Calculated properties

KUF₆ (R3̄, #148) by GGA-PBEsol => E_f -3.40 eV atom⁻¹ [measured: KUF6 (C2/m): formation enthalpy -2715 kJ/mol, or -3.517 eV/atom (298.15 K, solution calorimetry)]
ScCr2AlO6 (R3), -0.8% uniaxial strain along [0001] by GGA-PBEsol => highest spin magnetic moment among all atomic sites 2.798 μB, MCA energy (positive for easy-axis anisotropy) 0.002 meV/atom, magnetocrystalline anisotropy constant K (K > 0 for an easy axis) 0.037 MJ/m³, orbital moment of the most magnetic element -0.029 μB, total energy per atom referenced to zero strain 0.506 meV/atom, uniaxial stress σ (positive in tension) -1.836 GPa
TaCo2 (I4/mmm) by r²SCAN (remark: doubtful: the cell is unstable against strain in DFT) => bulk modulus B 210 GPa
Ge7C (P-43m) by MACE-MPA-0 (machine-learned potential) (remark: without LO-TO splitting) => highest Γ-point phonon frequency 410 cm-1
C₂H₁₈CdN₂O₁₂S₂ (P1̄, #2) by PET-OMAD-S+D3(BJ) (machine-learned potential) => average volume per atom 8.7 Å^3/atom [measured: volume 9.09 Å³/atom (293 K, diffraction)]
CrAu₂ (I4/mmm, #139) by r²SCAN => magnetic moment per atom 0.00 μB per atom
SiTe (C2, #5) by rVV10 => average volume per atom 31.3 Å^3/atom
Cd₄Pb₃S₆Se (R3m, #160), in the unit cell of Cd₄Hg₃S₆Se by GGA-PBEsol => direction-averaged hole mass m_h (harmonic mean) 1.197 mₑ
Mg₂CuGaSe₄ (I4̄, #82), at 2 gigapascals by HSE => calculated bandgap energy 2.39 eV
In₃Se₂S (Immm, #71) by r²SCAN => calculated bandgap energy 0.00 eV
Ti₅WRu₄ (P4/mmm, #123), in the unit cell of V₅WRu₄ by PET-OMat-S (machine-learned potential) => bulk modulus B 280 GPa
Fr₂NaLiSe₂ (P4̄m2, #115), in the unit cell of Fr₂NaLiTe₂ by HSE => calculated bandgap energy 2.19 eV